Computed values

Compound	Symmetry	Case	Theory	Remark	Result	lab value
NaLiFe2F6	Amm2	-1% uniaxial strain along [001]	LDA	-	largest spin moment on one atom 3.637 μB	-
Au2In6Bi	P-3m1	-	PBE+D3(BJ)	doubtful: it includes the strain energy of another functional's geometry	energy of formation -0.10 eV per atom	-
WMoO6	Pm	-1% biaxial strain in the (001) plane	rev-vdW-DF2	-	lattice constant a 3.803 Å; lattice constant b 3.702 Å; lattice constant c 7.406 Å; density 6.149 g/cm³; mean distance to the nearest neighbour 1.786 Å; shortest distance from Mo to its first shell of neighbours 1.677 Å	-
Al3InAs4	P-43m	-	HSE	-	calculated band gap 1.95 eV	-
cubic SrZrO3	Pm-3m	-	GGA-PBE	-	volume 14.6 Å³ per atom	SrZrO3 (Pnma): volume = 13.79 Å³/atom (diffraction)
LiCaAgAl	F-43m, No. 216	at p = 5 GPa	GGA-PBEsol	-	volume 17.7 Å³ per atom	-
In2B2PAs3	R3m, No. 160	-	revTPSS	-	density of states within about 0.2 eV of the Fermi level 0.181 states/eV per atom	-
CdSe	Fm-3m, No. 225	starting from the Pmmn structure	PBE+D4	-	shear modulus (Hill average) 32.14 GPa; Young's modulus (Hill average) 83.05 GPa; energy relative to the wurtzite structure 53.77 meV/atom	CdSe (P63mc): shear modulus = 15.3 GPa, Young's modulus = 42 GPa